We ran HSE on CaLaAsS (R3m, No. 160) and found that its V/N is 26.8 Å³ per atom.

Experiment gives unstrained SiS2 (I-42d) a volume of 21.34 Å³/atom (diffraction). When CdI2-type SiS2 (P-3m1) (-0.5% uniaxial strain along [11-20]) is calculated with vdW-DF3-opt2, the V/N is 18.1 Å³ per atom.

We ran DFT-LDA on ordered Ga₀.₆Al₀.₄As₀.₂Sb₀.₈ (Imm2, No. 44) and found that its V/N is 27.2 Å³ per atom.

We ran GGA-PBEsol on Hf₃TiIn (Imm2, No. 44) and found that its V/N is 20.5 Å³ per atom.

When AuSnSb2 (Cmmm) (at 2 GPa) is calculated with TM, the V/N is 24.3 Å³ per atom.

When InAgZn (P6̄m2, No. 187) is calculated with HSE, the V/N is 19.7 Å³ per atom.

When VPd (P4/mmm) is calculated with r²SCAN, the V/N is 13.9 Å³ per atom.

We ran DFT-LDA on NbW (Fd3̄m, No. 227) and found that its V/N is 16.0 Å³ per atom.

When AgLi₂LaP₂ (P3̄m1, No. 164) (-1.5% uniaxial strain along [0001]) is calculated with PET-MAD-S 1.6 (machine-learned potential), the V/N is 17.9 Å³ per atom.

When In₂SnS (I4̄2d, No. 122) (+0.75% biaxial strain in the (001) plane) is calculated with PET-OMat-S (machine-learned potential), the V/N is 32.5 Å³ per atom.

We ran PET-OMat-S (machine-learned potential) on B2 rhodium aluminide (-2% biaxial strain in the (111) plane) and found that its V/N is 13.2 Å³ per atom.

Measurements on Ga2O3 (C2/m) find a volume of 10.44 Å³/atom (273 K, diffraction). When β-gallium oxide (C2/m, No. 12) is calculated with DFT-LDA, the V/N is 10.6 Å³ per atom.

When Sc₂S₃ (scandium(III) sulfide) (C2/m, No. 12) is calculated with GGA-PBEsol, the V/N is 20.4 Å³ per atom.

When Ba2CuS3 (Immm) is calculated with r2SCAN+SOC, the V/N is 26.9 Å³ per atom.

We ran HSE on SnZr₃CGe₃ (P3m1, No. 156) and found that its V/N is 20.7 Å³ per atom.

When RbKZnSn (P2₁/m, No. 11) is calculated with CHGNet 0.3.0+D3(BJ) (machine-learned potential) (remark: doubtful: it relaxed to a cell whose proportions differ from the given one's by over 8%), the V/N is 35.0 Å³ per atom.

We ran MACE-MPA-0 (machine-learned potential) on Nb₅Fe (P4/mmm, No. 123) (+0.8% biaxial strain in the (001) plane) and found that its V/N is 17.1 Å³ per atom.

When Al3GaC2O2 (Fmm2) (-0.8% uniaxial strain along [010]) is calculated with r²SCAN, the V/N is 11.4 Å³ per atom.

When CuSnSeS₂ (C2/m, No. 12) is calculated with r2SCAN+rVV10, the V/N is 23.0 Å³ per atom.

In experiments on MgV2O6 (C2/m), the volume is 11.28 Å³/atom (diffraction). When MgV2O6 (C2/m) is calculated with TM (remark: doubtful: the cells may differ in a second way, such as a distortion that only some of them made, so their differences needn't come from the stated change), the V/N is 12.8 Å³ per atom.

When CdPSeS₂ (C2/m, No. 12) is calculated with PET-OMAD-S+D3(BJ) (machine-learned potential), the V/N is 21.3 Å³ per atom.

We ran HSE on Ba4SbI4Cl (Immm) and found that its V/N is 46.5 Å³ per atom.

When La3YS8 (P1) is calculated with GGA-PBEsol, the V/N is 24.3 Å³ per atom.

When K2CuGaF6 (C2/m) is calculated with r²SCAN, the V/N is 18.0 Å³ per atom.